| formula | space group | case | method | remark | result | expt. |
|---|---|---|---|---|---|---|
| wurtzite GaN | P63mc | -0.75% biaxial strain in the (0001) plane | GGA-PBE | - | calculated direct gap E<sub>g</sub>,dir 1.746 eV | unstrained GaN (2H, P63mc): band gap = 3.4 eV |
| GeSi<sub>5</sub> | Pmma | pressurized to 4.5 GPa | GGA-PBE | - | longest Ge bond length in the first coordination shell 2.385 angstrom; relative change in volume ΔV/V<sub>0</sub> -4.695 % | - |
| Mg<sub>4</sub>SSe<sub>3</sub> | R3m | - | RPBE | - | calculated band-gap energy 2.65 eV | - |
| mawbyite (H<sub>2</sub>PbFe<sub>2</sub>As<sub>2</sub>O<sub>10</sub>) | - | - | GGA-PBE | - | a 9.344 angstrom; b-axis length 6.256 angstrom; unit-cell parameter c 7.728 angstrom; density ρ 5.115 g/cm3; mean nearest-neighbor separation 1.633 angstrom; ∠(a, c) of the conventional cell 115.0 deg | a = 9.066, b = 6.286, c = 7.564 Å (X-ray structure refinement, on the paper's own axes); H2PbFe2As2O10 (carminite, Cccm): density = 5.22 g/cm³ (natural mineral, minor P and S) |
| Si<sub>4</sub>C<sub>3</sub>Ge | R3m | - | SCAN | - | electronic DOS in a window of about ±0.2 eV centered on the Fermi energy 0.229 states/eV per atom | - |
| PbZn2SeTe2 | Cm | - | r²SCAN | doubtful | mean electronic dielectric constant ε<sub>∞</sub> 8.853; isotropically averaged refractive index n(λ → ∞) 2.975 | - |
| ScGaAl<sub>2</sub>N<sub>4</sub> | P4mm | ε = -3% along [100], all other strain components zero | GGA-PBE | - | elastic strain energy 13.49 meV per atom; uniaxial stress (tension positive) -15.22 GPa | - |
| Ba<sub>3</sub>SeTe<sub>2</sub> | P-6m2 | P-6m2 atomic arrangement with 38% mixed pairs | GGA-PBEsol | - | volume 39.6 Å³/atom | - |
| W<sub>2</sub>CSi | R-3m | pressurized to 4.5 GPa | WC | - | calculated band-gap energy 0.00 eV | - |
| LaPt<sub>5</sub> | P6/mmm | under biaxial strain of +3% in the (0001) plane, other dimensions fixed | GGA-PBE | doubtful | electronic DOS in a window of about ±0.2 eV centered on the Fermi energy 0.680 states/eV per atom | - |
| CsH2PO4 | P21/m | +1.12% shear strain between [001] and [010] | GGA-PBEsol | doubtful | orientationally averaged effective hole mass (harmonic average) 5.418 m_0 | - |
| TiTa<sub>2</sub>Nb<sub>2</sub>N<sub>5</sub> | R-3m | - | GGA-PBEsol | - | enthalpy of formation -1.32 eV/atom | - |
| IrPt<sub>2</sub>NiSi<sub>4</sub> | Pm | -1.5% equibiaxial strain in (001) | GGA-PBEsol | - | volume 13.8 Å³/atom | - |
| InGaScAlO6 | R3 | - | GGA-PBEsol | - | a 5.161 angstrom; unit-cell parameter c 13.73 angstrom; density ρ 5.542 g/cm3; mean nearest-neighbor separation 1.964 angstrom | - |
| PdRh<sub>2</sub>O<sub>4</sub> | Fd-3m | - | MACE-MPA-0 (machine-learned potential) | without LO-TO splitting | highest phonon wavenumber at q = 0 (without LO–TO splitting) 454 cm^-1 | - |
| TaNbAl<sub>6</sub> | C2/m | pressurized to 2 GPa | MACE-MPA-0 (machine-learned potential) | - | volume 15.2 Å³/atom | - |